Calculated properties

formula, space group, system, observed, theory, result
Mn5Si3-type Zr5Si3, P63/mcm, (10-10) surface, -, "RPA, on RPBE's structures", adsorption energy of CO in the RPA -2.34 eV
monoclinic Ga2Ge2O7, P2_1/c, -, -, HSE06, energy of formation -1.8 eV per atom
θ-TaN, P-6m2, interstitial O, -, PBEsol, binding energy of one added O atom -0.20 eV; volume that one added O atom takes up 10.2 Å³; change of the cell's net moment with one O atom added 0.00 μB
orthorhombic ZnAlAsS, Pca2_1, -, -, r²SCAN, bulk modulus 74 GPa
trigonal Sr4Ta2O9, P-3c1, compare: structure, -, LDA against the same structure relaxed again, energy in LDA above the lower structure in its try's report 46 meV per atom
cubic Mg8Rh4B, Fd-3m, -, -, r²SCAN, shear modulus 31 GPa; Young's modulus 83 GPa
C40 VSi2, P6422, (10-11) surface, VSi2 (P6422): work function = 4.63 eV (photoemission in ultrahigh vacuum), r²SCAN, work function 4.7 eV
monoclinic Ag24TaSb7S32, Cm, -, -, r2SCANh, calculated band gap 1.4 eV